{"compound": "TiRh2Al3", "space_group": "P4/mmm", "system": "(110) surface, 6.2 Å film", "method": "GGA-PBEsol", "DOS within ~0.2 eV of E_F [states/eV per atom]": 0.797}
{"compound": "AlTiN2", "space_group": "No. 122", "system": "neutral Ti_Al, 32-atom supercell, elemental reference states", "method": "LDA", "defect formation energy [eV]": -0.88}
{"compound": "Mg3Y3IrZn2", "space_group": "P-62m", "system": "(10-10) surface, 18.5 Å film", "method": "r²SCAN", "DOS within ~0.2 eV of E_F [states/eV per atom]": 1.017}
{"compound": "Sc3YMg3", "system": "slab cut parallel to the (0001) plane, approximately 13 Å thick, indexed in the ordered unit cell, with Cd on the outermost Mg sites", "method": "r²SCAN", "calculated band gap [eV]": 0.00}
{"compound": "AgRuO4", "space_group": "No. 15", "system": "neutral He_i, 24-atom supercell, elemental reference states", "method": "r²SCAN", "remark": "doubtful: it includes the strain energy of another functional's geometry", "defect formation energy [eV]": 0.93}
{"compound": "GaMnGe", "space_group": "No. 139", "method": "r²SCAN", "magnetization M [μ_B/atom]": 1.00, "measured": "GaMnGe (P4/nmm): saturation moment per atom 0.5533 μB (4.2 K, saturation magnetization)"}
{"compound": "Y4AgIn", "space_group": "P4/mmm", "system": "(110) surface, 7.5 Å film", "method": "HISS", "remark": "doubtful: it includes the strain energy of another functional's geometry", "E_surf [J/m²]": 0.92}
{"compound": "FeIr2Pt", "space_group": "I-4m2", "method": "r²SCAN", "magnetization M [μ_B/atom]": 0.91}
{"compound": "ordered GeS0.5Se0.5", "space_group": "No. 156", "system": "Sb_S (site 1 of 3), 1 of 12 replaced", "method": "GGA-PBEsol", "calculated gap between the highest occupied and lowest unoccupied levels [eV]": 0.000}
{"compound": "Ni2La2GeAs", "space_group": "No. 187", "system": "Al_Ge, 1 of 4 replaced", "method": "GGA-PBEsol", "ΔE_sub [eV]": 1.27}
{"compound": "ZnBa3O4", "space_group": "No. 167", "system": "neutral Ba_Zn, supercell of 32 atoms", "method": "DD-RSH-CAM", "calculated largest eigenvalue gap in the neighborhood of the Fermi level [eV]": 4.703, "calculated gap between the highest occupied and lowest unoccupied levels [eV]": 4.703}
{"compound": "Y3PtIn3Sn2", "space_group": "P-62m", "system": "(10-10) surface, 13.0 Å film", "method": "GGA-PBEsol", "E_surf [J/m²]": 0.79}
{"compound": "ZnNi4O5 (100) surface", "space_group": "No. 12", "system": "slab thickness = 12.8 Å", "method": "r²SCAN", "remark": "not the ground state", "largest local magnetic moment (spin contribution) [μB]": 1.681}
{"compound": "Mo10Ta (100) surface", "space_group": "No. 12", "system": "slab thickness = 16.8 Å", "method": "r²SCAN+SOC", "work function Φ [eV]": 3.75}
{"compound": "PtPdCaGe2 (100) surface", "space_group": "No. 119", "system": "slab thickness = 6.4 Å", "method": "optB88-vdW", "remark": "doubtful: it includes the strain energy of another functional's geometry", "E_surf [J/m²]": 1.01}
{"compound": "MgZrPtAg", "space_group": "F-43m", "method": "r²SCAN", "DOS within ~0.4 eV of E_F [states/eV per atom]": 0.602}
{"compound": "In2BaO4", "space_group": "No. 227", "system": "neutral V_Ba, supercell of 28 atoms", "method": "r²SCAN", "average outward displacement of the defect's nearest neighbors [Å]": 0.028, "largest displacement of a host atom [Å]": 0.112}
{"compound": "ordered W0.5Mo0.5Ge2", "space_group": "No. 65", "method": "GGA-PBEsol", "volume [Å^3/atom]": 14.9}
{"compound": "VH4O2Cl2", "space_group": "C2/m", "method": "r²SCAN", "remark": "not the ground state", "calculated largest eigenvalue gap in the neighborhood of the Fermi level [eV]": 2.115, "calculated gap between the highest occupied and lowest unoccupied levels [eV]": 2.115}
{"compound": "Ru3B (110) surface", "space_group": "No. 63", "system": "slab thickness = 13.3 Å", "method": "r²SCAN", "DOS within ~0.2 eV of E_F [states/eV per atom]": 0.902}
{"compound": "In8IrLa2", "space_group": "No. 65", "system": "Zr_La, 1 of 6 replaced", "method": "optB88-vdW", "DOS within ~0.4 eV of E_F [states/eV per atom]": 0.409}
{"compound": "MnZrGe2 (101) surface", "space_group": "No. 129", "system": "slab thickness = 10.4 Å", "method": "LDA", "work function Φ [eV]": 4.64}
{"compound": "Cu12AlSn3", "space_group": "P-6m2", "method": "GGA-PBEsol", "remark": "doubtful", "excess enthalpy over a mechanical mixture of P63/mmc Cu3Sn and P63/mmc Cu3Al [meV/atom]": 13.04}
{"compound": "MgIn8", "space_group": "I4/mmm", "method": "GGA-PBEsol", "compression modulus [GPa]": 44}